Experiment gives unstrained CuCl (P63mc) a volume of 21.25 Å³/atom (diffraction). We ran PET-MAD-S 1.6 (machine-learned potential) on CuCl (space group I41/amd, #141) (uniaxially strained by +0.8% along [100]) and found that its cell volume per atom is 20.9 Å³ per atom.